| Crystal | Symmetry | System | Method | Remark | Result | experimental value |
|---|---|---|---|---|---|---|
| Ga2BP3 | P3m1 | - | HSE06 | - | calculated smallest direct gap 1.704 eV | - |
| SrAlSnH | P3m1 | - | GW (G₀W₀@PBE) | - | calculated band gap 1.02 eV | - |
| Mn6RuPtN2 | P4/mmm | - | LAK | - | magnetic moment 1.98 μB/atom | - |
| BaPbZr2O6 | Cm | biaxial ε∥ = -0.75%, (100) plane | mBJ | doubtful | hole mass (harmonic mean over directions) 1.758 m_e | - |
| YScNb2O8 | P1 | - | MACE-MPA-0 (machine-learned potential) | - | volume 12.0 Å³/atom | - |
| SrMgO2 | Pnma | - | PBE | - | volume 14.2 Å³/atom | - |
| HfSSe | - | freestanding sheet, uniaxial strain of -0.8% parallel to the shortest primitive vector | HSE06 | - | ionization potential 6.14 eV | - |
| MgCu3S4 | P4mm | - | PBE | - | density of states within about 0.2 eV of the Fermi level 0.339 states/eV per atom | - |
| W2MoS4Se2 | P3m1 | [0001] axis strained uniaxially by -2% | GFN1-xTB (tight binding) | - | electron effective mass 0.82 m_e | - |
| ZrSnS2Se2 | - | freestanding sheet, uniaxial strain of -1% parallel to the shortest primitive vector | PET-OMat-S (machine-learned potential) | - | energy relative to the unstrained cell 0.762 meV/atom; uniaxial stress, positive in tension -0.601 N/m | - |
| thortveitite-type magnesium pyrophosphate | - | - | PBE0@PBE | - | calculated band gap 8.25 eV | - |
| Fe2ZrSi2 | I4/mmm | biaxial ε∥ = -2.4%, (001) plane | r2SCAN | - | density of states within about 0.2 eV of the Fermi level 0.933 states/eV per atom | - |
| Mg2GaAl3O8 | Cm | -1.2% uniaxial strain along [010] | PBEsol | - | volume 10.0 Å³/atom | - |
| epsilon-iron monosilicide | P2_13 | biaxial ε∥ = +0.5%, (111) plane | PBE | doubtful: the k-points may have missed a band edge, or a crossing of bands | calculated smallest direct gap 0.164 eV | unstrained FeSi (P213): smallest direct gap = 0.08 eV (single crystal, 4.2 K, infrared reflectivity and THz spectroscopy) |
| CdSiN2 | P3m1 | - | PET-OMAD-S (machine-learned potential) | - | bulk modulus 155 GPa | - |
| MnGeSeTe | R3m | - | PBE | not the ground state; doubtful | density of states within about 0.2 eV of the Fermi level 0.064 states/eV per atom; spin polarisation near the Fermi level 71.74 % | - |
| YGaN2 | P-4m2 | +1.5% uniaxial strain along [001] | PBE | - | lattice constant a 3.480 Å; lattice constant c 4.955 Å; density 5.165 g/cm³; mean distance to the nearest neighbour 2.093 Å; shortest distance from Ga to its first shell of neighbours 2.045 Å; longest distance from Ga to its first shell of neighbours 2.045 Å | - |
| BST50 | Pm | pressure: 6 GPa | rSCAN | doubtful: the cell may not be fully relaxed | calculated band gap 2.33 eV | Ba0.5Sr0.5TiO3 (alloy, Pm-3m): optical gap = 3.05 eV (film, spin-coated at 5500 rpm on Si, annealed at 850 C, Tauc plot from reflectance) |
| PbCrO3 | Pm-3m | on the lattice of PbVO3 | optB88-vdW | - | calculated band gap 0.00 eV | - |
| trigonal selenium | - | pressure: 1.5 GPa | HSE06@PBE | - | calculated smallest direct gap 0.845 eV | Se (P3221) at ambient pressure: smallest direct gap = 1.95 eV (at an unstated temperature) |
| HfTaSe4 | - | freestanding sheet, biaxial in-plane strain ε = +2% | WC | - | work function 5.07 eV | - |
| ZrSnO4 | P-3m1 | +0.75% biaxial strain in the (0001) plane | GW (G₀W₀@PBE) | - | calculated band gap 3.41 eV | - |
| rock-salt titanium nitride | - | +5.4% [110]/[001] shear strain | MEAM (force field) | - | lowest optical phonon at the zone centre (negative if imaginary) 454.1 cm⁻¹ | - |
| ordered Ga0.75Al0.25N | P3m1 | [0001] axis strained uniaxially by -1.6% | PBEsol | - | hole mass (harmonic mean over directions) 0.500 m_e; energy relative to the unstrained cell 3.135 meV/atom; uniaxial stress, positive in tension -5.495 GPa | - |
| SiC7 | P-43m | - | HSE06 | - | calculated smallest direct gap 4.012 eV | - |
| SnSiO4 | P2 | - | PBE+D3(BJ) | - | volume 13.8 Å³/atom | - |
| TiPtSe2Te2 | P-3m1 | - | r²SCAN+rVV10 | doubtful: it includes the strain energy of another functional's geometry | formation energy -0.80 eV/atom | - |
| CrNbS4 | P-6m2 | biaxial ε∥ = -1.2%, (0001) plane | PBE | doubtful | density of states within about 0.2 eV of the Fermi level 0.444 states/eV per atom | - |
| dicobalt silicide | Fm-3m | - | PBEsol | - | magnetic moment 0.18 μB/atom | - |
| CaMgPBr | R3m | - | PBE+D3(BJ) | - | hole mass (harmonic mean over directions) 0.567 m_e | - |
| HfZrN2 | P-6m2 | - | MS2 | - | density of states within about 0.2 eV of the Fermi level 0.256 states/eV per atom | - |
| Cd2ZnTe3 | P3m1 | P3m1 ordering, 33% unlike pairs | MACE-MPA-0 (machine-learned potential) | - | formation energy -0.48 eV/atom | - |